Calculated properties

| Formula | Symmetry | Case | experiment | Functional | Remark | Result |
|---|---|---|---|---|---|---|
| wurtzite InP | P6$_{3}$mc | - | InP (P63mc): band gap = 1.42 eV (nanostructure, 300 K, photoluminescence) | PBEsol | - | theoretical band-gap energy 0.6 eV |
| PdNiVTi$_{5}$ | Pmm2 | - | - | optB88-vdW | - | mean atomic volume 15 Å³ per atom |
| Ga$_{3}$InTe$_{2}$Se$_{2}$ | R3m | - | - | SCAN+rVV10 | - | theoretical band-gap energy 0.4 eV |
| CoPS | Pmn2$_{1}$ | +2% uniaxial strain along [100] | - | optB88-vdW | - | theoretical smallest direct gap 0.969 eV |
| Zr4Fe4AlGa | C2/m | - | - | HSE06 | - | N(E) within ~0.4 eV of E$_{F}$ 0.405 states/eV per atom; Γ-point frequency of the computational cell's topmost phonon branch 349.2 cm⁻¹ |
| AlCs$_{2}$F$_{5}$ | P4/mmm | - | - | PBEsol | - | electron effective mass 0.61 m₀ |
| Al$_{2}$In$_{4}$NAs$_{5}$ | Pm | - | - | r²SCAN | - | formation energy -0.3 eV/atom |
| Al$_{3}$Cu$_{2}$Ag | P-3m1 | - | - | PET-MAD-S 1.6 (machine-learned potential) | - | C11 160.4 GPa; C12 101.0 GPa; C13 80.17 GPa; C33 157.5 GPa; C44 5.36 GPa |
| InAlAg$_{4}$Sc$_{6}$ | I4/mmm | on the lattice of Sc6Cu4AlIn | - | PET-OMat-S (machine-learned potential) | without LO-TO splitting | maximum zone-center phonon frequency (no LO-TO splitting) 319 cm⁻¹ |
| Bi$_{2}$LuO$_{4}$Cl | P4/mmm | - | volume = 16.18 Å³/atom (diffraction) | r²SCAN | - | mean atomic volume 16 Å³ per atom |
| ZnCdSeTe | I2$_{1}$2$_{1}$2$_{1}$ | at 8 GPa | - | HSE06 | - | theoretical smallest direct gap 1.880 eV |
| Pb$_{4}$Fe$_{2}$RuIrSr$_{2}$ | C222 | - | - | optB88-vdW | - | N(E) within ~0.2 eV of E$_{F}$ 0.889 states/eV per atom; near-E$_{F}$ spin polarization -41.93 %; largest single-site spin moment (m$_{max}$) 2.561 μ_B |
| CrTa$_{5}$ | C2/m | - | - | PET-OMat-S (machine-learned potential) | - | mean atomic volume 17 Å³ per atom |
| NiAs-type PtSn | P63/mmc | -0.8% biaxial strain in the (11-20) plane | unstrained PtSn (P63/mmc): volume = 19.81 Å³/atom (diffraction) | mBEEF | - | mean atomic volume 20 Å³ per atom |
| Zn$_{6}$AuCd$_{3}$Rh$_{2}$ | I4mm | - | - | HSE06 | - | formation energy -0.2 eV/atom |
| AlB2-type TiB2 | P6/mmm | +2.4% biaxial strain in the (10-10) plane, other dimensions held | - | PET-MAD-S 1.6 (machine-learned potential) | - | energy relative to the unstrained structure 15.25 meV/atom; average in-plane normal stress (+ tensile, − compressive) 11.56 GPa |
| TiIrGe | F-43m | - | - | LDA | - | N(E) within ~0.2 eV of E$_{F}$ 1.489 states/eV per atom; mean Fermi speed 2.266 10⁵ m/s |
| MgCd$_{2}$STe$_{2}$ | Imm2 | - | - | r²SCAN | - | mean atomic volume 31 Å³ per atom |
| AuSr$_{2}$P | Fm-3m | - | - | PBEsol | doubtful | static dielectric constant ε$_{0}$ 43 |
| Ag2ZnSnS4 | I-42m | +1.5% biaxial strain in the (001) plane | - | optB86b-vdW | - | energy relative to the unstrained structure 1.514 meV/atom; average in-plane normal stress (+ tensile, − compressive) 0.737 GPa |
| InPt$_{4}$Y | F-43m | - | - | vdW-DF-cx | - | theoretical band-gap energy 0.0 eV |
| La2Co4SbAs3 | Amm2 | - | - | LDA | doubtful: it includes the strain energy of another functional's geometry | formation energy -0.7 eV/atom |
| CdSr$_{2}$H$_{6}$ | Fm-3m | - | - | GW (G0W0 from r²SCAN) | - | theoretical band-gap energy 2.7 eV |
| β-Si$_{3}$N$_{4}$ | - | +3.38% shear strain between [0001] and [1-100] | unstrained Si3N4 (β, P63/m): refractive index = 2.05 (at 589 nm, in the basal plane); unstrained Si3N4 (γ, spinel, Fd-3m): exciton binding energy = 0.65 eV (approximate) | HSE06+BSE | - | binding energy of the lowest Q = 0 exciton 0.439 eV; BSE refractive index at 589 nm 2.059 |
| BaCaZn2Cd2 | P-3m1 | - | - | HSE06 | - | theoretical band-gap energy 0.0 eV |
| MgPt5P | P4/mmm | - | - | HSEsol | - | theoretical band-gap energy 0.0 eV |
| Ga$_{2}$YLa | Amm2 | - | - | PBEsol+SOC | - | theoretical band-gap energy 0.0 eV |
| Ti$_{3}$ZrSi$_{2}$Ge$_{2}$ | Pm | - | - | PBEsol | - | elastic-constant Debye temperature T$_{D}$ 508.3 K |
| CuRuMgSi | F-43m | - | - | AM05 | - | mean atomic volume 13 Å³ per atom |
| MnGa2Sn6 | P-62m | - | - | MACE-MPA-0 (machine-learned potential) | not the ground state | lowest optical phonon frequency at Γ (imaginary shown as negative) 30.49 cm⁻¹ |
| CsTl2InBr4 | P2/m | on the lattice of RbTl2InBr4 | - | PBEsol | - | lowest optical phonon frequency at Γ (imaginary shown as negative) -26.94 cm⁻¹; average high-frequency dielectric constant 4.878; directionally averaged long-wavelength refractive index 2.209 |
| Ir$_{8}$MoCr | P4/m | - | - | r²SCAN+rVV10 | - | mean atomic volume 14 Å³ per atom |